DFT results

crystal & symmetry & case & theory & remark & result & observed \\
\hline
ErVO4 & I41/amd & - & r²SCAN+U & - & volume 12.9 Å³/atom & volume 13.17 Å³/atom (diffraction) \\
orthorhombic zinc beryllium selenide ZnBe$_2$Se$_3$(010) slab & No. 36 & - & r²SCAN+rVV10 & - & surface energy 0.60 J/m2 & - \\
monoclinic iridium vanadium oxide IrV$_3$O$_9$ & No. 15 & - & r2SCAN & - & depth of absorption at 30.4 nm by TDDFT 20.1 nm; depth of absorption at 58.4 nm by TDDFT 13.8 nm; reflectance at 30.4 nm by TDDFT 0.45 %; reflectance at 58.4 nm by TDDFT 2.99 % & - \\
orthorhombic intermetallic SrPdIn$_2$ & No. 63 & - & r²SCAN, from the Fermi surface & - & mean plasma frequency 4.29 eV & - \\
cubic Ti$_4$O$_3$N & No. 221 & - & r2SCAN & - & contrast of the reflectance between polarisations at 555 nm 0 points & - \\
CeHf3O8 & P1 & (11-1) surface & r2SCAN & may be polar & surface energy 1.27 J/m2 & - \\
Heusler MgNi$_2$Sn & - & - & Meep, on r²SCAN & - & contrast of the mask's dense lines 92.4 %; mask's difference in best focus between two pitches 8.0 nm & - \\
LuTiO$_3$ perovskite & - & - & r²SCAN+U & - & density 7.97 g/cm³; energy above competing phases -10 meV/atom & - \\
tetragonal strontium digermanide (SrGe$_2$) & No. 141 & spin polarisation off & r2SCAN & - & density 5.07 g/cm³; cohesive energy 3.72 eV/atom; states at Fermi level 0.363 per eV per atom & - \\
L12 ScPt$_3$ & No. 221 & - & r2SCAN & - & spin polarisation of the current, negative for the minority spin 0.00 %; lowest plasma frequency of any direction 4.93 eV; highest plasma frequency of any direction 4.93 eV; resistivity times mean free path 10.2 10⁻¹⁶ Ω m²; resistivity times mean free path, along the best axis 10.2 10⁻¹⁶ Ω m²; resistivity times mean free path, along the worst axis 10.2 10⁻¹⁶ Ω m² & - \\
monoclinic MnB$_2$O$_4$ & No. 14 & - & r²SCAN+U & - & bulk modulus 176 GPa & - \\
orthorhombic erbium platinum germanide ErPtGe & No. 62 & - & r2SCAN & - & phonon-limited resistivity at 300 K along the best direction in r2SCAN 22.82 μΩ cm; ratio of the highest to the lowest resistivity by direction in r2SCAN 1.99; phonon-limited resistivity at 77 K by Ziman's formula in r2SCAN 6.56 μΩ cm; rise of the phonon-limited resistivity with temperature at 300 K in r2SCAN 0.347 % per K; Drude lifetime of the electrons at 300 K in r2SCAN 8.5 fs; plasma energy in r2SCAN 4.19 eV & - \\